[GGA-PBEsol] In4TeSe2S [Fmm2], -1% biaxial strain in the (001) plane: volume = 26.7 Å3/atom
[GLLB-SC] chalcopyrite MgSiP2 [I-42d]: calculated minimum direct band gap = 2.375 eV; vs experimental value: band gap 2.34 eV (chalcopyrite, UV-vis-NIR transmittance)
[rSCAN] rock-salt AgCl [Fm-3m], -1.5% uniaxial strain along [110] (remark: doubtful): hole effective mass (harmonic mean over directions) = 0.682 mₑ
[GFN1-xTB (tight binding)] Si7C [P3m1], -1.6% uniaxial strain along [11-20] (remark: doubtful: this method may have relaxed the cell to another structure than the given one): calculated band-gap energy = 0.00 eV
[RPBE] orthorhombic SnSiO4 [No. 65], +2.4% (010) biaxial strain: lowest ω_opt(Γ) (< 0 if imaginary) = 145.8 cm-1
[HSE03] tetragonal CdZnO2 [No. 115], with the lattice vectors of MgZnO2: calculated minimum direct band gap = 1.376 eV
[MACE-MPA-0 (machine-learned potential)] InGa4AlN6 [Cm] (remark: without LO-TO splitting): highest-frequency Γ mode without LO–TO splitting = 689 cm-1
[LDA] monoclinic Sn2Si3 [No. 12], [001], [010] shear strain component = +1.2%: calculated band-gap energy = 0.17 eV